Computed values

compound & symmetry & case & lab value & functional & bulk modulus [GPa] \\
\hline
In4 N3 P1 & P-43m & - & - & PET-OMAD-S (machine-learned potential) & 107 \\
chalcopyrite magnesium silicon nitride & I-42d & - & MgSiN2 (Pna21): bulk modulus 184 GPa (powder) & LDA & 179 \\
ordered GaTe$_{0.5}$Se$_{0.25}$S$_{0.25}$ & P3m1 & - & - & PET-OMat-S+D3(BJ) (machine-learned potential) & 29 \\
Fe3 Ni5 Pt4 & Amm2 & - & - & PET-OMat-S (machine-learned potential) & 149 \\
ordered In$_{0.25}$Ga$_{0.5}$Al$_{0.25}$Sb & R3m & - & - & SevenNet-0 (machine-learned potential) & 41 \\
CsCl-type HfPt & - & - & - & r2SCAN & 196 \\
tetragonal lead titanate & P4mm & - & bulk modulus 82.4 GPa (tetragonal perovskite, 298 K, Birch-Murnaghan fit with K0' fixed at 4, high-pressure X-ray diffraction) & PET-OMAD-S (machine-learned potential) & 76 \\
Pd1 Pt1 & P4/mmm & keeping the PdNi lattice & - & EAM (force field) & 417 \\
Co1 Ni2 Pt3 & P2/m & - & - & EAM (force field) & 220 \\
Cd1 Mg4 O6 Zn1 & P2/m & - & - & PET-OMat-S (machine-learned potential) & 146 \\
Al2 Nb1 Ni1 & Fm-3m & - & - & MACE-MPA-0 (machine-learned potential) & 147 \\
Pb2F2ClBr & P4mm & - & - & PBE & 33 \\
Cd1 Mn1 S2 & Cm & - & - & PET-OMat-S (machine-learned potential) & 56 \\
ilmenite-type zinc metasilicate & - & - & bulk modulus 216 GPa (ilmenite, static compression XRD) & PET-OMat-S (machine-learned potential) & 181 \\
As1 Ga1 In2 Sb2 & P3m1 & - & - & LDA & 53 \\
Ag6 Al1 Zn1 & P4/mmm & - & - & PET-OMAD-S (machine-learned potential) & 111 \\